DFT results

compound	space group	case	method	remark	result	lab value
CrAl$_{3}$ (0001) surface	P6$_{3}$/mmc	4.5-Å-thick slab	TM	doubtful	work function 4.44 eV	-
TiBr2	C2/m	sheet, 1 layer	PBEsol+DMFT	-	calculated band gap 0.00 eV	-
Sr$_{2}$Ga$_{2}$Ge (010) surface	C2/m	8.4-Å-thick slab	DFT-r2SCAN	-	density of states within about 0.2 eV of the Fermi level 0.605 states/eV per atom	-
KO (dipotassium peroxide)	Cmce	(110) surface plane, 7.2-Å-thick slab	HISS	-	calculated smallest direct gap 3.117 eV	-
Fe4Pt3Ni	P4/mmm	-	DFT-r2SCAN	-	formation energy -0.26 eV per atom	-
Hf3FeRh2	P4/mmm	Ag substituting for Rh, 1 in 8	PET-OMat-S (machine-learned potential)	-	substitution energy 2.08 eV	-
HfIrGe	P6$_{3}$mc	-	PET-OMat-S (machine-learned potential)	-	volume 17.4 Å³ per atom	-
SrRuGa (101) surface	P4/nmm	3.8-Å-thick slab	DFT-r2SCAN	-	work function 2.94 eV	-
Ti6Pt7Al16	Fm-3m	In substituting for Al (13-fold site), 1 in 16	optB88-vdW	-	density of states within about 0.4 eV of the Fermi level 0.350 states/eV per atom	-
TiAl$_{2}$Br$_{8}$	C2/c	-	DFT-r2SCAN	-	largest spin moment on one atom 1.690 μB	-
ordered Sn$_{0.5}$Ge$_{0.5}$Se$_{0.5}$Te$_{0.5}$	R3m	neutral Te$_{\mathrm{Se}}$ defect, periodic cell with 28 atoms	optB88-vdW	-	calculated widest gap near the Fermi level 0.558 eV; calculated gap between filled and empty levels 0.558 eV	-
Hf$_{3}$Sc$_{3}$Mn$_{2}$Ru$_{4}$	I4/mmm	-	DFT-PBEsol	-	net magnetic moment 0.29 μB per atom	-
wurtzite-stannite MgCu$_{2}$SiS$_{4}$	-	Pt$_{\mathrm{Mg}}$ defect, 1 in every 4 substituted	DD-r2SCANH	-	calculated widest gap near the Fermi level 1.934 eV; calculated gap between filled and empty levels 0.771 eV	undoped MgCu2SiS4 (Pmn21): optical gap = 3.2 eV (at an unstated temperature, by diffuse reflectance)
VW$_{8}$	I4/mmm	-	PET-OMat-S (machine-learned potential)	-	shear modulus (Hill average) 127.9 GPa; Young's modulus (Hill average) 333.4 GPa; elastic constant C11 470.6 GPa; elastic constant C12 188.6 GPa; elastic constant C13 188.2 GPa; elastic constant C33 472.9 GPa	-
ordered Ga$_{0.4}$Al$_{0.6}$N (001) surface	C2/m	9.2-Å-thick slab	r2SCAN+D3(BJ)-ATM	-	ionization potential 5.01 eV	-
hcp Fe	P63/mmc	Ta substituting for Fe, 1 in 36	DFT-PBEsol	doubtful: it relaxed to a cell whose proportions differ from the given one's by over 8%	substitution energy 0.61 eV	-
LaScTiRuO6	R3	-	PBEsol+DMFT	-	largest lasting moment of a d shell in the paramagnet 0.000 μB; largest instantaneous moment of a d shell 1.137 μB	-
Zr$_{2}$PdNiCu$_{2}$Ga$_{2}$	P$\bar{4}$m2	neutral v$_{\mathrm{Ni}}$ defect, periodic cell with 32 atoms	GAM	-	density of states within about 0.4 eV of the Fermi level 0.433 states/eV per atom	-
GaSe$_{2}$	P$\bar{1}$	ultrathin sheet, 2-layer	HSE06+D3	-	calculated smallest direct gap 1.518 eV; hole mass (harmonic mean over directions) 2.326 m_e	-
MgSc3Pd12	P4/mmm	neutral Pd vacancy (site 3 of 5), 32-atom cell	DFT-r2SCAN	-	density of states within about 0.4 eV of the Fermi level 0.667 states/eV per atom	-
K$_{2}$TeI$_{4}$	I4/mmm	-	DFT-r2SCAN	-	mean electron effective mass 0.48 electron masses	-
MgZr$_{3}$Ti$_{2}$ (110) surface	P4/mmm	8.5-Å-thick slab	rMS-RPBEl	doubtful: it includes the strain energy of another functional's geometry	surface energy 1.53 J/m²	-
Ru$_{2}$Zn$_{11}$In	P1	near pair	r2SCAN+D3(BJ)-ATM+SOC	doubtful: it includes the strain energy of another functional's geometry	interaction energy of the pair (negative for attraction) 0.038 eV	-
Ge$_{2}$Si$_{2}$C	Imm2	-	DFT-r2SCAN	-	lattice constant a 3.602 Å; lattice constant b 3.633 Å; lattice constant c 25.93 Å; density 4.177 g/cm³; mean distance to the nearest neighbour 2.170 Å; shortest distance between two atoms 2.036 Å	-
MgHf2C	R3m	(11-20) surface, 6.5 Å film	DFT-r2SCAN	-	work function 3.26 eV	-
InS (indium(II) sulfide)	Pnnm	Ni$_{\mathrm{S}}$ defect, 1 in every 16 substituted	r2SCAN+rVV10	doubtful: it relaxed to a cell whose proportions differ from the given one's by over 8%	substitution energy 3.14 eV	-
CaAg$_{4}$Al$_{8}$Si	P4mm	-	DFT-PBEsol	-	density of states within about 0.4 eV of the Fermi level 0.287 states/eV per atom	-
rock-salt cadmium monosulfide	-	C$_{\mathrm{S}}$ defect, 1 in every 16 substituted	DFT-r2SCAN	doubtful	net spin moment of the cell 2 μB; largest spin moment on one atom 0.561 μB	-
NbRu$_{6}$Al$_{5}$	Immm	-	MACE-MPA-0 (machine-learned potential)	without LO-TO splitting	highest zone-center phonon frequency 322 cm⁻¹	-
La$_{3}$PSe$_{2}$	C2/m	neutral v$_{\mathrm{Se}}$ defect (site 2 of 3), periodic cell with 36 atoms	DFT-HSE06	-	density of states within about 0.4 eV of the Fermi level 0.380 states/eV per atom	-
double perovskite Ca$_{2}$FeReO$_{6}$ (010) surface	-	5.5-Å-thick slab	vdW-DF2	doubtful: it includes the strain energy of another functional's geometry	surface energy 0.89 J/m²	-
Ta4WRu	P4/mmm	-	PET-OMat-S (machine-learned potential)	-	volume 17.1 Å³ per atom	-